DFT results

r2SCAN+rVV10 run on intermetallic Pb₃Sn (P-4m2), (112) facet finished: surface energy σ = 0.32 J/m2
r²SCAN run on AuCu3-type LuPd₃, (111) facet finished: surface energy σ = 1.58 J/m2
r²SCAN run on sodium barium oxide (NaBa₂O) (Cmme) finished: net magnetic moment μ = 0.00 μB per atom
r2SCAN+D4 run on neodymium gallium carbide (Nd₃GaC₃) (Pmma), (101) facet (remark: perhaps lowered by a distortion) finished: surface energy σ = 1.15 J/m2
r2SCAN+rVV10 run on K₃SbTe₃ (P2₁3) finished: elastic shear modulus = 8 GPa, Young's modulus E = 19 GPa
r²SCAN run on Nb3N2 (C2/m) finished: K0 = 274 GPa
HSE06 run on hafnium zirconium oxide (HfZr₃O₈) (P-1) finished: theoretical band-gap energy = 5.31 eV
HSE06 run on calcium aluminum nitride (Ca₃Al₂N₄) (C2/c) finished: theoretical band-gap energy = 3.75 eV
r²SCAN run on Na3Au2Bi3 (Cmcm), (021) surface finished: surface energy σ = 0.34 J/m2
r²SCAN run on MnCoAl2 (I4/mmm) finished: formation energy E_f of the most favorable swap defect between two different elements = 0.01 eV
r2SCAN+rVV10 run on AlSiCN (Pmn2₁) finished: enthalpy of formation = -0.95 eV per atom
r2SCAN+rVV10 run on In3AsSe3 (Cm), (001) surface (remark: perhaps lowered by a distortion) finished: surface energy σ = 0.57 J/m2
r2SCAN+rVV10 run on bixbyite In₂O₃ (Ia-3) finished: volume = 13.0 Å³/atom; vs lab value: volume 12.94 Å³/atom (diffraction)
HSE06, as a correction to r2SCAN+rVV10 run on DyAsTe (Pnma), (101) facet (remark: 4f levels left out) finished: IP (HSE06, most stable facet) = 4.29 eV, depth of the HSE06 conduction band minimum below the vacuum level = 3.70 eV
r²SCAN run on Ti2GeO6 (P42/mnm), no spin finished: enthalpy of formation = -2.79 eV per atom
r²SCAN run on intermetallic Fe₃Pt₄Al (P4/mmm) finished: elastic shear modulus = 88 GPa, Young's modulus E = 231 GPa
r²SCAN run on manganese platinum arsenide (MnPt₅As) (P4/mmm) finished: density ρ = 16.59 g/cm³, formation energy with respect to competing phases = -5 meV atom⁻¹, cohesive energy = 5.36 eV per atom, density of states at the Fermi level = 0.40 per eV per atom
r²SCAN run on CuZn3 (P3m1), interstitial H finished: H binding energy (one added atom) = -0.35 eV, ΔV on adding one H atom = 4.2 Å3, change in total magnetization of the cell upon insertion of one H atom = 0.00 μ_B
r²SCAN run on Sc₅Si₂Bi₂ (Cmce) finished: density ρ = 5.79 g/cm³, formation energy with respect to competing phases = -15 meV atom⁻¹, cohesive energy = 4.63 eV per atom, density of states at the Fermi level = 0.57 per eV per atom
RPBE run on intermetallic Gd₂Ni₂In (Cmmm), (010) facet finished: ΔE_H (RPBE) = -0.66 eV, ΔE_O (RPBE) = -1.68 eV, RPBE adsorption energy of H relative to that of O = 1.02 eV
r2SCAN+rVV10 run on Pd(BF₄)F (P4/n) finished: K0 = 44 GPa
r²SCAN run on scandium bismuth sulfide (Sc₄BiS₂) (Pnma) finished: elastic shear modulus = 46 GPa, Young's modulus E = 117 GPa
r²SCAN run on barium ruthenium oxide (BaRuO₄) (P2₁/c) finished: density ρ = 4.85 g/cm³, formation energy with respect to competing phases = 2 meV atom⁻¹, cohesive energy = 5.09 eV per atom
r²SCAN run on Nb5Ni4P4 (I4/m), face: (0 0 1), rich: P finished: E_surf of the energetically preferred (001) termination in the P-rich limit = 1.82 J/m2, WF of the (001) termination with the lowest surface energy at the P-rich chemical potential limit = 4.82 eV
HSE06 run on Rb2Pt3S4 (Fmmm) finished: theoretical band-gap energy = 2.48 eV
r²SCAN run on intermetallic BaMg₃Ga₂ (C2/m), point defect Arᵢ finished: Ar binding energy (one added atom) = -2.22 eV, ΔV on adding one Ar atom = 31.5 Å3, change in total magnetization of the cell upon insertion of one Ar atom = 0.00 μ_B
r²SCAN run on SrAs₂O₆ (P-31m) finished: net magnetic moment μ = 0.00 μB per atom
r²SCAN run on potassium tungsten oxide (K₂W₂O₇) (P2₁/c), point defect V_W⁰, W-rich growth conditions finished: formation enthalpy = 12.63 eV
r2SCAN+rVV10 run on rubidium cadmium bromide (RbCdBr₃) (Pnma), (012) facet finished: surface energy σ = 0.31 J/m2
r2SCAN+rVV10 run on intermetallic CaScBi (I4/mmm), (001) facet finished: WF = 2.15 eV
HSE06+D3 run on ZnIn₄P₄S (R3m) finished: theoretical band-gap energy = 1.49 eV
r²SCAN run on Cu₃VTe₂Se₂ (Cmm2) finished: density ρ = 5.73 g/cm³, formation energy with respect to competing phases = 2 meV atom⁻¹, cohesive energy = 3.68 eV per atom